Measurements on ZrN (Fm-3m) find a shear modulus of 160 GPa, a Young's modulus of 510 GPa (fcc), a C11 of 471 GPa (295 K, neutron scattering) and a C12 of 88 GPa (295 K, neutron scattering). rock salt ZrN [Fm$\bar{3}$m] was studied in GGA-PBEsol, where its N(E) within ~0.2 eV of E$_F$ equals 0.325 states/eV per atom, its average v$_F$ equals 10.39 10⁵ m/s, its Voigt–Reuss–Hill shear modulus equals 163.5 GPa, its E$_{Hill}$ equals 408.2 GPa, its C11 equals 590.2 GPa and its C12 equals 110.1 GPa.
Within GGA-PBE, TaNbS5 [Amm2] (at 6 GPa) is found to have a mean atomic volume of 23.0 Å^3/atom.
Ga2PAs [P3m1] (+1.6% uniaxial strain along [0001], other dimensions held) was studied in DFT-LDA, where its mean nearest-neighbour (NN) spacing equals 2.386 Å, its shortest bond length from Ga to its first coordination sphere equals 2.368 Å and its first-shell Ga bond distance (max.) equals 2.463 Å.
Within r²SCAN, LaNbO$_4$ [Cmmm] is found to have a hole effective mass (harmonic mean over directions) of 1.315 m₀.
Within SCAN, PbHfO2S [P4/mmm] (at 9 GPa) is found to have a calculated direct band gap of 1.428 eV.
Within MACE-MPA-0 (machine-learned potential), RbKPtI$_6$ [F$\bar{4}$3m] (+0.75% uniaxial strain parallel to [111]) is found to have an elastic strain energy of 0.093 meV/atom and a σ$_{uniaxial}$ (tensile > 0) of 0.097 GPa.
Pt2Ni2SiGe3 [Pm] was studied in SevenNet-0 (machine-learned potential), where its Voigt–Reuss–Hill shear modulus equals 21.62 GPa, its E$_{Hill}$ equals 61.43 GPa, its ν$_{VRH}$ equals 0.421, its polycrystalline P-wave velocity equals 3.877 km/s, its polycrystalline transverse sound velocity equals 1.435 km/s and its Debye temperature (elastic) equals 197.1 K.
WVN$_2$ [P3m1] (sheared by +1.8% between the [1$\bar{1}$00] and [11$\bar{2}$0] axes) was studied in PET-OMat-S (machine-learned potential), where its elastic strain energy equals 0.443 meV/atom and its τ$_{shear}$ equals 0.777 GPa.
Within PET-MAD-S 1.6 (machine-learned potential), Al$_2$AsBi [P3m1] is found to have a lowest zone-centre optic mode frequency (negative when imaginary) of 57.16 cm-1.
Within rSCAN, LiAu$_3$ [I4/mmm] is found to have a N(E) within ~0.2 eV of E$_F$ of 0.221 states/eV per atom and an average v$_F$ of 11.45 10⁵ m/s.
Ba$_2$Co$_2$O$_5$ [Ima2] was studied in PBE+U, where its unit cell dimension a equals 17.21 Å, its length of lattice vector b equals 5.670 Å and its lattice parameter c equals 5.626 Å.
Within GGA-PBEsol, rutile WO$_2$ [P4$_2$/mnm] is found to have a N(E) within ~0.2 eV of E$_F$ of 0.274 states/eV per atom.
Within GGA-PBEsol, PtCuTi [F-43m] (remark: doubtful: the cell is unstable against strain in DFT) is found to have a C11 of 141.7 GPa, a C12 of 166.8 GPa and a C44 of -58.79 GPa.
Within HSE06@PBE, SnGe3Se4 [Pm] (+0.75% biaxial strain in the (001) plane) is found to have a calculated direct band gap of 1.198 eV.
Cs$_2$KCrO$_3$ [P2$_1$3] was studied in PBE+U, where its maximum site-projected spin moment equals 2.850 Bohr magnetons.
Sn2S3Te [C2] was studied in GLLB-SC, where its calculated direct band gap equals 2.812 eV.
calcite-type TiBO3 [R-3c] was studied in AM05, where its N(E) within ~0.2 eV of E$_F$ equals 0.644 states/eV per atom, its near-E$_F$ spin polarization equals 99.97 % and its maximum site-projected spin moment equals 0.917 Bohr magnetons.
Within GGA-PBE, B2 PdMn [Pm$\bar{3}$m] (remark: not the ground state) is found to have a total magnetic moment per atom of 2.21 Bohr magnetons per atom.
Experiment gives Rh (Fm-3m) at ambient pressure a volume of 13.75 Å³/atom (diffraction). Within PET-MAD-S 1.6 (machine-learned potential), Rh [Fm-3m] (at 10 GPa) is found to have a mean atomic volume of 13.2 Å^3/atom.
Cd2SeTe [P3m1] was studied in HSE06@PBE, where its calculated energy gap equals 0.83 eV.
Within GGA-PBEsol, Pt$_2$Pd$_3$Ge$_2$Si$_3$ [P3m1] (at 10 gigapascals) is found to have a calculated energy gap of 0.00 eV.
A sheet of In$_2$GaSe$_3$ was studied in GGA-PBE, where its ionisation energy equals 5.83 eV.
Within PET-OMAD-S+D3(BJ) (machine-learned potential), ordered InTe$_{0.5}$Se$_{0.5}$ [R3m] (remark: without LO-TO splitting) is found to have a top zone-centre optical mode of 213 cm-1.
Within SCAN, Ge5Sn3 [Amm2] (at 5 GPa) is found to have a calculated energy gap of 0.00 eV.